Q: What does HSEsol give for YAlBN3 [P3m1]?
A: The calculated smallest valence-to-conduction band gap at the same k-point is 2.955 eV.

In experiments on unstrained In0.8Ga0.2P (alloy, F-43m), the band gap is 1.54 eV (single crystal, 300 K, direct, absorption).
Task: estimate the HSE06@PBE result for orthorhombic ordered In0.8Ga0.2P [Imm2] (+1.5% uniaxial strain along [001]).
Answer: calculated smallest valence-to-conduction band gap at the same k-point 1.411 eV

Q: What does PBEsol give for tetragonal lead indium tantalate [I4/m]?
A: The calculated smallest valence-to-conduction band gap at the same k-point is 2.333 eV.

Task: estimate the HSE06@PBE result for orthorhombic Sr3P4 [Fdd2].
Answer: calculated smallest valence-to-conduction band gap at the same k-point 1.700 eV

Task: estimate the PBE result for tetragonal Pb2TiZrO6 [I4mm].
Answer: calculated smallest valence-to-conduction band gap at the same k-point 2.736 eV

Experimentally, unstrained LiNbO3 (R3c) has a smallest direct gap of 4.3 eV (single crystal, 298 K, direct transition).
Task: estimate the HSE06@PBE result for monoclinic lithium niobate [C2/m] (+2% biaxial strain in the (001) plane).
Answer: calculated smallest valence-to-conduction band gap at the same k-point 5.591 eV

In experiments on ZnSe (F-43m), the band gap is 2.7 eV (bulk).
Q: What does B3PW91 give for zinc-blende ZnSe [F-43m]?
A: The calculated smallest valence-to-conduction band gap at the same k-point is 2.541 eV.

Task: estimate the B3LYP result for tetragonal HfTeF2 [P4/mmm] (+2% biaxial strain in the (001) plane, other dimensions held).
Answer: calculated smallest valence-to-conduction band gap at the same k-point 1.106 eV

When TiO2 (anatase, I41/amd) is measured, the smallest direct gap is 3.98 eV (experiment quoted from earlier work).
Task: estimate the HSE03 result for trigonal titanium dioxide [P3221].
Answer: calculated smallest valence-to-conduction band gap at the same k-point 4.801 eV

Task: estimate the PBEsol result for tetragonal Hf2TiSiO8 [I-4m2].
Answer: calculated smallest valence-to-conduction band gap at the same k-point 3.803 eV

In experiments on unstrained LiCl (rock salt, Fm-3m), the band gap is 9.4 eV (mostly low-temperature values).
Q: What does PBE give for rock-salt lithium chloride (+2% uniaxial strain along [111], other dimensions held)?
A: The calculated smallest valence-to-conduction band gap at the same k-point is 6.051 eV.

Task: estimate the r2SCAN+D3(BJ) result for rhombohedral Bi3SbTe6 [R3m] (-0.5% biaxial strain in the (0001) plane).
Answer: calculated smallest valence-to-conduction band gap at the same k-point 0.599 eV